Calculated properties

compound	symmetry	method	remark	result	expt.
chromium niobate (CrNbO4)	P-421m, tetragonal	r2SCAN+U	-	largest atomic moment 2.43 μB; magnetisation 0.00 T; lead of parallel spins over the best other order -2 meV per magnetic atom	-
Sr2NiTaO6	I4/m	r2SCAN+U	the magnetic order is undecided	largest atomic moment 1.12 μB; magnetisation 0.00 T; size of the spin polarisation at Fermi level 0.00 %; lead of parallel spins over the best other order 0.0 meV per magnetic atom	-
FeV2O6 (iron vanadium oxide)	C2/c, monoclinic	r2SCAN+U	-	largest atomic moment 3.42 μB; magnetisation 0.00 T; lead of parallel spins over the best other order -1 meV per magnetic atom	-
LiNi2Al intermetallic	Fm-3m, cubic	r2SCAN meta-GGA	-	largest atomic moment 0.19 μB; magnetisation 0.08 T; size of the spin polarisation at Fermi level 40 %; lead of parallel spins over the best other order 5 meV per magnetic atom	-
MnCo7 intermetallic	Im-3m, cubic	r2SCAN meta-GGA	-	largest atomic moment 3.40 μB; magnetisation 2.19 T; size of the spin polarisation at Fermi level 59 %; lead of parallel spins over the best other order 188 meV per magnetic atom	-
MnFeCo4 intermetallic	P3m1, trigonal	r2SCAN meta-GGA	-	largest atomic moment 3.37 μB; magnetisation 2.34 T; size of the spin polarisation at Fermi level 53 %; lead of parallel spins over the best other order 163 meV per magnetic atom	-
Zr4RhH12 (zirconium rhodium hydride)	Im-3m, cubic	r2SCAN meta-GGA	-	largest atomic moment 0.28 μB; magnetisation 0.00 T; size of the spin polarisation at Fermi level 0.00 %; lead of parallel spins over the best other order -21.1 meV per magnetic atom	-
CoFe2TeSe2	Pmmn, orthorhombic	r2SCAN meta-GGA	-	largest atomic moment 3.14 μB; magnetisation 0.00 T; lead of parallel spins over the best other order -190 meV per magnetic atom	-
FeV2S4 (iron vanadium sulfide)	C2/m, monoclinic	r2SCAN meta-GGA	-	largest atomic moment 3.34 μB; magnetisation 0.00 T; size of the spin polarisation at Fermi level 100 %; lead of parallel spins over the best other order -53 meV per magnetic atom	-
Ti3Se4 (titanium selenide)	P63/m, hexagonal	r2SCAN meta-GGA	-	largest atomic moment 0.60 μB; magnetisation 0.00 T; size of the spin polarisation at Fermi level 9 %; lead of parallel spins over the best other order -4 meV per magnetic atom	-
GeVF8	Pmna	r2SCAN+U+rVV10	-	largest atomic moment 0.75 μB; magnetisation 0.00 T; lead of parallel spins over the best other order -8 meV per magnetic atom	-
copper aluminate (CuAl2O4)	I41/amd, tetragonal	r2SCAN+U	-	largest atomic moment 0.75 μB; magnetisation 0.00 T; lead of parallel spins over the best other order -4 meV per magnetic atom	-
CaFeSb4O12	P-1, triclinic	r2SCAN+U	-	largest atomic moment 3.57 μB; magnetisation 0.00 T; lead of parallel spins over the best other order -1 meV per magnetic atom	-
barium manganate (BaMnO4)	Pnma, orthorhombic	r2SCAN meta-GGA	the magnetic order is undecided	largest atomic moment 0.80 μB; size of the spin polarisation at Fermi level 100 %; lead of parallel spins over the best other order 1.2 meV per magnetic atom	-
Mn3Ge (manganese germanide)	Cmcm, orthorhombic	r2SCAN meta-GGA	the magnetic order is undecided	largest atomic moment 3.76 μB; magnetisation 0.00 T; size of the spin polarisation at Fermi level 0.00 %	Mn3Ge (D0_22, I4/mmm): saturation magnetisation 0.09 T (298 K); Mn3Ge (P63/mmc): ordered moment 2.5 μB (for Mn, roughly, at 100 K, by neutron diffraction, on a powder)
K2Cu2(SeO3)3	P21/c, monoclinic	r2SCAN+U	-	largest atomic moment 0.71 μB; magnetisation 0.00 T; lead of parallel spins over the best other order -18 meV per magnetic atom	-
Cu3Ga2VO6 (copper gallium vanadium oxide)	C2/m, monoclinic	r2SCAN+U	-	largest atomic moment 1.56 μB; magnetisation 0.00 T; lead of parallel spins over the best other order -3 meV per magnetic atom	-
Fe2Co intermetallic	P-3m1, trigonal	r2SCAN meta-GGA	-	largest atomic moment 2.95 μB; magnetisation 2.45 T; size of the spin polarisation at Fermi level 32 %; lead of parallel spins over the best other order 267 meV per magnetic atom	Fe2Co (phase not stated): saturation magnetisation 2.43 T (298 K, saturation induction, approximate composition)
Sc4ZrAu5 intermetallic	P4/m, tetragonal	r2SCAN meta-GGA	-	largest atomic moment 0.89 μB; magnetisation 0.00 T; size of the spin polarisation at Fermi level 0.00 %; lead of parallel spins over the best other order -5.4 meV per magnetic atom	-
KRuO3 (potassium ruthenium oxide)	Pm-3m, cubic	r2SCAN meta-GGA	-	largest atomic moment 1.22 μB; magnetisation 0.00 T; lead of parallel spins over the best other order -209 meV per magnetic atom	-
YMnCo4 intermetallic	I-4m2, tetragonal	r2SCAN meta-GGA	-	largest atomic moment 3.93 μB; magnetisation 1.39 T; size of the spin polarisation at Fermi level 70 %; lead of parallel spins over the best other order 102 meV per magnetic atom	-
YMnFe4 intermetallic	F-43m, cubic	r2SCAN meta-GGA	-	largest atomic moment 3.94 μB; magnetisation 1.74 T; size of the spin polarisation at Fermi level 82 %; lead of parallel spins over the best other order 36 meV per magnetic atom	-
Mg2Mn(CN2)3	P63/mcm, hexagonal	r2SCAN meta-GGA	-	largest atomic moment 4.17 μB; magnetisation 0.00 T; lead of parallel spins over the best other order -78 meV per magnetic atom	-
Ta2V4O9 (tantalum vanadium oxide)	P-3c1, trigonal	r2SCANh	-	largest atomic moment 2.02 μB; magnetisation 0.00 T; lead of parallel spins over the best other order -234 meV per magnetic atom	-